{"compound": "Ta₃Nb₄Ni₆", "space_group": "R-3m", "method": "r²SCAN", "interband ε2 (0.5 eV)": 133, "interband ε2 (0.75 eV)": 94, "interband ε2 (1 eV)": 54, "interband ε2 (1.25 eV)": 41, "interband ε2 (1.5 eV)": 34, "interband ε2 (2 eV)": 24}
{"compound": "Ag₂BiAsS₄", "space_group": "Imma", "method": "r²SCAN", "mean Bader basin volume (Ag) [Å³]": 18.7, "mean Bader basin volume (Bi) [Å³]": 20.9, "mean Bader basin volume (As) [Å³]": 16.7, "mean Bader basin volume (S) [Å³]": 22.7}
{"compound": "IrPt₄Zn₅", "space_group": "P4/mmm", "method": "r²SCAN", "states at the Fermi level per eV per atom of its element (Ir 5d)": 0.86, "states at the Fermi level per eV per atom of its element (Pt 5d)": 0.18, "states at the Fermi level per eV per atom of its element (Zn 3d)": 0.012}
{"compound": "Li8NbO6", "space_group": "P-1", "method": "r²SCAN", "mean spins with what they induce (Nb) [μB]": 1}
{"compound": "CaMg₉Au₂", "space_group": "I4₁/amd", "method": "r²SCAN", "plasma frequency [eV]": 3.77, "rms Fermi velocity [×10⁵ m/s]": 5.13, "resistivity times mean free path [×10⁻¹⁶ Ω m²]": 19.5, "lowest plasma frequency [eV]": 2.92, "highest plasma frequency [eV]": 4.12, "resistivity times mean free path along best axis [×10⁻¹⁶ Ω m²]": 16.7}
{"compound": "Na₃In₃VCl₈", "space_group": "R-3m", "method": "HSE", "sizes of the largest moments within atomic spheres (V) [μB]": 2.53}
{"compound": "Cs₂S₅", "space_group": "P2₁2₁2₁", "measured": "volume = 31.99 Å³/atom (diffraction)", "method": "r2SCAN+rVV10", "volume [Å³ per atom]": 31.2}
{"compound": "Mo₂O₃(PO₄)₂", "space_group": "Pnma", "method": "r²SCAN", "mean Bader basin volume (Mo) [Å³]": 8.8, "mean Bader basin volume (P) [Å³]": 2.7, "mean Bader basin volume (O) [Å³]": 15.9}
{"compound": "Hf₆MnIr₅", "space_group": "Immm", "method": "r²SCAN", "net magnetic moment [μB per atom]": 0.00}
{"compound": "FrSeF₆", "space_group": "R-3m", "method": "r²SCAN", "largest spin moment within a sphere [μB]": 0.16}
{"compound": "Rh₆Zn₅Ga", "space_group": "Cmmm", "method": "r²SCAN", "states at the Fermi level [per eV per atom]": 0.38}
{"compound": "Ba₃Pt₇Sn₂", "space_group": "R-3m", "method": "r²SCAN", "formation energy [eV per atom]": -0.75}